a (110)-oriented GaPO4 surface (C222_1) (slab thickness = 9.7 Å) was studied in HSE06@PBE, where its calculated smallest direct gap equals 6.005 eV. In the lab, bulk GaPO4 (P3121) shows a band gap of 7.1 eV.
Al5PSb2As2 (Cm) was studied in revPBE+D3(BJ) (remark: doubtful: it includes the strain energy of another functional's geometry), where its energy of mixing from Al5PAs4 and Al5PSb4 in the Imm2 structure equals 16.59 meV/atom.
Within PET-OMat-S (machine-learned potential), ordered Cd0.5Hg0.5Te (P4/mmm) is found to have a volume of 28.9 Å³ per atom.
Within PBEsol, rock-salt MgSe (Fm-3m) is found to have a mean electronic relative permittivity of 6.635, a long-wavelength refractive index (mean over directions) of 2.576 and a birefringence (extraordinary less ordinary index) of 0.000. Measurements on it find an electronic permittivity of 5.9 (rock salt) and a refractive index of 2.48 (halite type, at 589 nm).
Within PBEsol, a Ga atom occupying a Sn lattice site in a sheet of HfSnMoS6 (1 out of 4) (remark: doubtful) is found to have an electron affinity of 5.37 eV.
Within revTPSS, Te substituting for As (next to 4 Ga) in InGaPAs (R3m) (1 in 8) (remark: doubtful: it includes the strain energy of another functional's geometry) is found to have a substitution energy of 0.63 eV.
Within MACE-MPA-0 (machine-learned potential), a (11-20)-oriented L11 PtCo surface (R-3m) (slab thickness = 5.4 Å) is found to have a surface energy of 2.01 J/m².
a (001)-oriented C54-TiSi2 surface (slab thickness = 6.4 Å) was studied in MACE-MPA-0 (machine-learned potential), where its surface energy equals 1.75 J/m².
Within optB88-vdW, InSn (I-4m2) is found to have a density of states within about 0.4 eV of the Fermi level of 0.533 states/eV per atom.
Within rev-vdW-DF2, a sheet of GeBiSbTe4 (R3m) (layer number N = 1) (remark: doubtful) is found to have an electron affinity of 4.99 eV.
A neutral Li vacancy in ordered Na0.5Li0.5Ta0.5Nb0.5O3 (R3) (40-atom host supercell) was studied in PBEsol, where its net spin moment of the cell equals 1 μB and its largest spin moment on one atom equals 0.076 μB.
A Si atom occupying a N lattice site in Al2GaBNP3 (Amm2) (1 out of 4) was studied in PBEsol+D3 (remark: doubtful: it includes the strain energy of another functional's geometry), where its substitution energy equals 3.20 eV.